Compound, Space group, experimental value, Theory, Result
scandium zirconate (Sc4Zr3O12), #1, -, r2SCAN, hole mass along an axis tilted 11° from [110] 3.3 m0; valence-band hole effective mass at an angle of 7° to c 8.3 m0; hole mass along an axis tilted 8° from [1−10] 9.6 m0
bromophenylboronic acid (C6H6BBrO2), #2, -, r2SCAN+rVV10, "m*_h,a 1.6 m0; hole mass along an axis tilted 13° from [011] 34 m0"
CdZnSeS, #156, -, r2SCAN, m_h* (ab plane) 0.77 m0; m_h* (∥ c) 2.8 m0
K2NiF4-type K2FeF4, -, -, r2SCAN+U, m_h* (ab plane) 39 m0
TlPuSiS4, #2, -, r2SCAN+rVV10, hole effective mass m_h* at 2° from the b* axis 11 m0; m_h at 4° to [100] 39 m0
RbY2AgSe4, #63, -, r2SCAN+rVV10, "m*_h,a 0.31 m0; m_h* (∥ c) 1.1 m0; hole effective mass along the b axis 2.1 m0"
TlNiFe2Cl8, #8, -, r2SCAN+U+rVV10, hole effective mass along the b axis 4.6 m0
NaLi2Rh3O6, #12, -, r2SCAN, hole effective mass along the b axis 4.2 m0; hole effective mass m_h* at 25° from the (001) normal 5.8 m0; hole mass along an axis tilted 2° from [10−1] 15 m0
C6H9FO4, #19, -, r2SCAN+rVV10, "m_h* (∥ c) 8.9 m0; m*_h,a 9.4 m0; hole effective mass along the b axis 9.4 m0"
NiNp3O10, #2, -, r2SCAN, hole mass along an axis tilted 22° from [1−10] 49 m0
C22H8F8, #2, -, r2SCAN+rVV10, hole mass along an axis tilted 6° from [10−1] 11 m0
FeTiF6, #2, -, r2SCAN+U, m*_h (∥ [101]) 8.3 m0
PtSeS, #11, -, r2SCAN+rVV10, "m*_h,a 0.46 m0; m_h* (∥ c) 1.3 m0; hole effective mass along the b axis 1.4 m0"
RbTlRhCl6, #149, -, r2SCAN+rVV10, m_h* (ab plane) 39 m0
Hg2GeTe4, #82, "hole mass = 0.21 m_e (polycrystal, 323 K, density-of-states mass from Seebeck and Hall data)", r2SCAN+rVV10, m_h* (ab plane) 0.39 m0; m_h* (∥ c) 0.43 m0
Li7AmO6, #146, -, r2SCAN, m_h* (ab plane) 24 m0; m_h* (∥ c) 6.2 m0